Computed values

We ran hybrid DFT (HSE06) on orthorhombic Br5Sn2Tl (Fmmm, #69) and found that its calculated width of the largest electronic gap close to E_F is 3.085 eV and its calculated HOMO-LUMO gap is 3.085 eV.
Measurements on AgNCO (Cmcm) find an optical gap of 4.0 eV (optical). We ran DD-r2SCANH on AgNCO (Cmcm) and found that its calculated width of the largest electronic gap close to E_F is 4.264 eV and its calculated HOMO-LUMO gap is 4.264 eV.
We ran hybrid DFT (HSE06) on the Br_F defect (3-fold site) in beta-BaF6Zr (1 out of 24) and found that its calculated width of the largest electronic gap close to E_F is 6.236 eV and its calculated HOMO-LUMO gap is 6.236 eV.
Experimentally, undoped InN (P63mc) has a band gap of 0.7 eV (photoluminescence). When the Li_In defect in InN (1 out of 18) is calculated with HISS (remark: doubtful: the k-points may have missed a band edge, or a crossing of bands), the calculated width of the largest electronic gap close to E_F is 0.389 eV and the calculated HOMO-LUMO gap is 0.294 eV.
We ran DFT (PBEsol) on rhombohedral AsI6KNa2 (R3, #146) and found that its calculated width of the largest electronic gap close to E_F is 2.627 eV and its calculated HOMO-LUMO gap is 2.627 eV.
When the Cd_Bi defect in monoclinic BiK2S4Y (P2/m, #10) (1 out of 4) is calculated with hybrid DFT (HSE06), the calculated width of the largest electronic gap close to E_F is 3.083 eV and the calculated HOMO-LUMO gap is 0.000 eV.
We ran hybrid DFT (HSE06) on the Ba_Cs defect in cubic Cs2F6KMo (Fm-3m, #225) (1 out of 6) (remark: doubtful: the cell's symmetry or starting geometry may have kept it from a lower structure) and found that its calculated width of the largest electronic gap close to E_F is 2.484 eV and its calculated HOMO-LUMO gap is 0.000 eV.
We ran DD-RSH-CAM on BaP2O4H4 (P2/c) and found that its calculated width of the largest electronic gap close to E_F is 8.642 eV and its calculated HOMO-LUMO gap is 8.642 eV.